First-principles data

Fe2CaP2 [I4/mmm] by r2SCAN -> ΔHf -0.8 eV/atom
InSCl [Pmmn] by r2SCAN -> ΔHf -1.0 eV/atom
Ta3Cu2S6 [Cmcm] by optB86b-vdW -> ΔHf -1.0 eV/atom
SnPbSr [Cmcm] by r2SCAN+rVV10 -> ΔHf -0.5 eV/atom
Pb2HgBr6 [P-1] by rev-vdW-DF2 -> ΔHf -0.7 eV/atom
ZrGe [Pnma] by r2SCAN -> ΔHf -0.9 eV/atom
Zn2CaN2 [P-3m1] by r2SCAN+rVV10 -> ΔHf -0.6 eV/atom
BaKP [P-62m] by r2SCAN -> ΔHf -0.8 eV/atom
Al [P-3m1] by r2SCAN -> ΔHf 0.0 eV/atom
Sn3La9C2 [P-3m1] by PBEsol -> ΔHf -0.5 eV/atom
YLaCs2S4 [R-3m] by r2SCAN -> ΔHf -2.1 eV/atom
Bi3Zr5P [P6_3/mcm] by r2SCAN -> ΔHf -0.7 eV/atom
CaTaO4H [Pc] by r2SCAN -> ΔHf -2.8 eV/atom
AgSrO2 [P4/mmm] by r2SCAN -> ΔHf -1.7 eV/atom
CrSCl [F-43m] by r2SCAN+rVV10 -> ΔHf -1.3 eV/atom
AlPt2Li [Fm-3m] by r2SCAN -> ΔHf -1.0 eV/atom
Ba7HfSn6O21 [R-3] by HSE06 -> ΔHf -2.4 eV/atom
ScAl3O3N2 [P63mc] by r2SCAN -> ΔHf -2.7 eV/atom
HfHgO3 [R-3c] by r2SCAN -> ΔHf -2.4 eV/atom
NaKTe [P6_3mc] by r2SCAN -> ΔHf -1.2 eV/atom
FeB-type MnB by r2SCAN -> ΔHf -0.5 eV/atom [lab value: formation enthalpy = -75.31 kJ/mol (298 K)]
PtMg [P2_13] by r2SCAN -> ΔHf -0.8 eV/atom [lab value: formation enthalpy = -157 kJ/mol (give or take 0.022, at 298 K, by solution calorimetry)]
Cd5Nb22C22 [I4/mmm] by r2SCAN -> ΔHf -0.5 eV/atom
ThYb [P4/mmm] by r2SCAN+rVV10 -> ΔHf 0.1 eV/atom